compound & symmetry & theory & result & expt. \\
\hline
Re2C & P6_3/mmc, #194 & LDA & lattice parameter a 2.820 Å; c-axis lattice parameter 9.779 Å & a = 2.842, c = 9.858 Å (powder XRD) \\
ZnBr2 & I41/acd & r2SCAN & lattice parameter a 11.809 Å; c-axis lattice parameter 21.537 Å & a = 11.389, c = 21.773 Å (diffraction) \\
L12 Mn3Ir & Pm-3m & r2SCANh & lattice parameter a 3.876 Å & a = 3.78 Å (L12 (AuCu3 type)) \\
B2 TiRu & Pm-3m, #221 & revPBE+D3 & lattice parameter a 3.029 Å & a = 3.067 Å (B2) \\
rutile germanium dioxide & P4_2/mnm, #136 & SCAN & lattice parameter a 4.416 Å; c-axis lattice parameter 2.875 Å & a = 4.407, c = 2.862 Å (powder) \\
FeSi-type chromium monosilicide & - & r2SCAN+D4 & lattice parameter a 4.602 Å & a = 4.629 Å (cubic B20, X-ray diffraction) \\
pyrochlore neodymium zirconate & - & BEEF-vdW & lattice parameter a 10.796 Å & a = 10.661 Å (pyrochlore) \\
ZnSO4·7H2O & P212121 & PBE & lattice parameter a 6.792 Å; unit cell dimension b 11.998 Å; c-axis lattice parameter 12.267 Å & - \\
Rh2TiSn & I4/mmm, #139 & AM05 & lattice parameter a 4.081 Å; c-axis lattice parameter 7.300 Å & - \\
Hg3Se2Br2 & C2/m, #12 & LAK & lattice parameter a 18.369 Å; unit cell dimension b 9.744 Å; c-axis lattice parameter 9.969 Å; lattice parameter β 90.51 ° & a = 17.529, b = 9.408, c = 9.775 Å (on the paper's own axes) \\
A15 Cr3Ir & - & OFR2 & lattice parameter a 4.646 Å & a = 4.668 Å (A15) \\
Cs2ZnGe3Se8 & P2_12_12_1, #19 & r2SCAN0 & lattice parameter a 7.618 Å; unit cell dimension b 13.150 Å; c-axis lattice parameter 17.722 Å & a = 7.576, b = 12.619, c = 17.654 Å (293 K, diffraction, on the paper's own axes) \\
MgCr2O4 & Cmcm & rVV10 & lattice parameter a 2.863 Å; unit cell dimension b 9.594 Å; c-axis lattice parameter 9.781 Å & a = 2.851, b = 9.489, c = 9.679 Å (powder, X-ray diffraction, on the paper's own axes) \\
D024 ZrPd3 & P63/mmc & r2SCAN+D3 & lattice parameter a 5.611 Å; c-axis lattice parameter 9.229 Å & a = 5.612, c = 9.235 Å \\
antifluorite magnesium germanide & - & optB88-vdW & lattice parameter a 6.388 Å & a = 6.39 Å \\
Co2Al5 & P6_3/mmc, #194 & revPBE & lattice parameter a 7.716 Å; c-axis lattice parameter 7.629 Å & a = 7.656, c = 7.593 Å \\
YbCl2 & Pbca & PBE+D3 & lattice parameter a 6.616 Å; unit cell dimension b 12.897 Å; c-axis lattice parameter 6.889 Å & a = 6.7, b = 13.18, c = 6.96 Å (diffraction, on the paper's own axes) \\
AlAs (aluminum arsenide) & - & PBE & lattice parameter a 5.726 Å & a = 5.661 Å (zincblende, 298 K) \\
rock-salt ytterbium telluride & - & r2SCAN+D4 & lattice parameter a 6.246 Å & a = 6.34 Å (NaCl type) \\
cubic calcium zirconate & - & r2SCAN+D3 & lattice parameter a 4.101 Å & a = 4.02 Å (diffraction) \\
type-a potassium copper fluoride & - & LAK & lattice parameter a 5.831 Å; c-axis lattice parameter 7.873 Å & a = 5.855, c = 7.846 Å (tetragonal perovskite, 295 K) \\
CuFeS2 & I-42d & optB88-vdW & lattice parameter a 5.267 Å; c-axis lattice parameter 10.357 Å & a = 5.25 Å (chalcopyrite) \\
FeOCl (iron oxychloride) & Pmmn, #59 & BEEF-vdW & lattice parameter a 3.404 Å; unit cell dimension b 3.721 Å; c-axis lattice parameter 8.292 Å & a = 3.302, b = 3.78, c = 7.917 Å (diffraction, on the paper's own axes) \\
Cs2CrO4 (cesium chromate) & Pnma, #62 & r2SCAN0 & lattice parameter a 8.420 Å; unit cell dimension b 6.277 Å; c-axis lattice parameter 11.182 Å & a = 8.363, b = 6.226, c = 11.135 Å (diffraction, on the paper's own axes) \\